First-principles data

With HSE, we obtain for GaSe₂Tl [I4/mcm] a calculated least direct gap of 0.93 eV. With r²SCANh, we obtain for wolframite-type MgO₄W [P2/c] a calculated least direct gap of 4.77 eV, a calculated band gap with spin-orbit coupling of 4.69 eV, a density of 6.95 g/cm³ and an energy above competing phases of -101 meV/atom. Experiment gives it a band gap of 4.06 eV (wolframite, direct, optical absorption) and a density of 6.89 g/cm³. Calculations on double perovskite BiLuO₆Sr₂ with HSE yield a calculated least direct gap of 3.90 eV and a calculated band gap with spin-orbit coupling of 3.59 eV. With HSE, we obtain for AgInSSe [I2₁2₁2₁] a calculated least direct gap of 1.25 eV, a calculated band gap with spin-orbit coupling of 1.23 eV, a density of 5.24 g/cm³ and an energy above competing phases of 4 meV/atom. With HSE, we obtain for Al₂CNOSc [R3̄m] a calculated least direct gap of 1.98 eV, a density of 3.52 g/cm³ and an energy above competing phases of 21 meV/atom. Calculations on AsAu₃Se₄ [Pmn2₁] with HSE yield a calculated least direct gap of 0.37 eV. Calculations on 10H-SiC [P3m1] with HSE yield a calculated least direct gap of 4.12 eV. As measured, SiC (3C, F-43m) has a smallest direct gap of 6.0 eV (298 K). Calculations on Ba2CaMoO6 [Fm-3m] with HSE yield a calculated least direct gap of 3.51 eV and a calculated band gap with spin-orbit coupling of 3.45 eV. With HSE, we obtain for GeSe₄Sr₂ [Ama2] a calculated least direct gap of 2.75 eV and a calculated band gap with spin-orbit coupling of 2.64 eV. Experiment gives GeSe4Sr2 (Ama2) a band gap of 2.0 eV (optical). Calculations on BRbS₂ [R3̄c] with HSE yield a calculated least direct gap of 3.83 eV. Calculations on AlGa₂N₃ [Imm2] with HSE yield a calculated least direct gap of 3.83 eV. In the lab, AlGa2N3 (alloy, P63mc) shows a band gap of 4.09 eV (film, photoluminescence peak). Calculations on GeLu₂O₅ [C2/c] with HSE yield a calculated least direct gap of 5.55 eV and a calculated band gap with spin-orbit coupling of 5.53 eV. With HSE, we obtain for ordoñezite (O₆Sb₂Zn) a calculated least direct gap of 2.85 eV, a density of 6.62 g/cm³ and an energy above competing phases of -117 meV/atom. As measured, it has a band gap of 3.35 eV (powder, UV-vis diffuse reflectance) and a density of 6.73 g/cm³ (ordoñezite, calculated from X-ray cell). With HSE, we obtain for CuP₃Si₂ [Cc] a calculated least direct gap of 0.98 eV, a density of 3.28 g/cm³ and an energy above competing phases of -81 meV/atom. Calculations on Ga2GeSe [I-42d] with HSE yield a calculated least direct gap of 1.20 eV. With HSE, we obtain for NaCl·H₂O [Pmma] a calculated least direct gap of 6.52 eV.